LaRhGe3 in I4mm; MS2; computed band gap E_g 0.00 eV [experiment: band gap 0 eV (a metal, no gap)]
ordered CdSe0.5Te0.5 in R3m, No. 160; LDA; incompressibility 53 GPa
SnCSi6 in P-42m, No. 111; rev-vdW-DF2; formation energy from the elements 0.32 eV atom⁻¹
MnP-type platinum monogermanide in Pnma, No. 62, (001) biaxial strain, ε_∥ = +2.25%, ε_⊥ = 0; LDA; DOS within ~0.2 eV of E_F 0.259 states/eV per atom; elastic strain energy 18.05 meV/atom; avg. in-plane stress (+ = tension) 7.858 GPa
rocksalt strontium sulfide in Fm-3m, No. 225; rSCAN; mean atomic volume 27.5 Å³ per atom [experiment: volume 27.27 Å³/atom (diffraction)]
halite (sodium chloride); PBE+D2; mean atomic volume 22.6 Å³ per atom [experiment: volume 22.42 Å³/atom (295 K, diffraction)]
Pb4S2SeTe in Pm, +2.25% biaxial strain in the (100) plane; PBE (remark: doubtful: the gap is so narrow that the bands may be inverted); harmonic average of the effective mass of holes over crystal directions 0.388 mₑ
Sn3S2Te3Se, two-dimensional (2D) nanosheet; PW91 (remark: doubtful); EA 5.33 eV